Calculated properties

PBEsol run on ordered MgSe0.5Te0.5 in P3m1, no. 156 finished: mean atomic volume = 29.6 Å^3/atom
optPBE-vdW run on Ga3AlAs2Sb2 in P3m1 finished: mean atomic volume = 27.1 Å^3/atom
LDA run on VF5 in Cc, no. 9, 2 GPa finished: mean atomic volume = 11.3 Å^3/atom [measured: VF5 (Pnma) at ambient pressure: volume = 14.16 Å³/atom (diffraction)]
HSE06 run on Cd7S3SeTe3 in R3m, no. 160 finished: mean atomic volume = 30.0 Å^3/atom
r2SCAN run on CaPdO3 in Cmcm, no. 63 finished: mean atomic volume = 11.2 Å^3/atom
CHGNet 0.3.0 (machine-learned potential) run on orthorhombic RuB2, biaxially strained by +1% in the (010) plane finished: mean atomic volume = 9.2 Å^3/atom [measured: unstrained RuB2 (Pmmn): volume = 8.97 Å³/atom (diffraction)]
r2SCAN run on La6MnZnN2 in I4/mmm, no. 139, biaxially strained by -1.2% in the (110) plane (remark: doubtful) finished: mean atomic volume = 24.7 Å^3/atom
r²SCAN+rVV10 run on SnI2 in P3m1, no. 156 finished: mean atomic volume = 40.7 Å^3/atom
LDA run on A15 Ta3Pt finished: mean atomic volume = 16.7 Å^3/atom
EAM (force field) run on WPt2 in Immm, -0.75% uniaxial strain along [100] finished: mean atomic volume = 16.1 Å^3/atom
HSE06 run on Ti5MoCN5 in P3m1, no. 156 finished: mean atomic volume = 9.5 Å^3/atom
r2SCAN run on W3Nb in Cmcm, no. 63 finished: mean atomic volume = 16.3 Å^3/atom
vdW-DF run on 2H-WSe2, 1 GPa finished: mean atomic volume = 22.6 Å^3/atom [measured: WSe2 (P63/mmc) at ambient pressure: volume = 20.15 Å³/atom (diffraction)]
AM05 run on LaSF in P4/nmm finished: mean atomic volume = 18.7 Å^3/atom [measured: volume = 19.09 Å³/atom (diffraction)]
TM run on MgMoCl6 in R-3, no. 148 finished: mean atomic volume = 22.0 Å^3/atom
HSE06 run on ZrIrNiSi2 in I-4m2, no. 119 finished: mean atomic volume = 14.4 Å^3/atom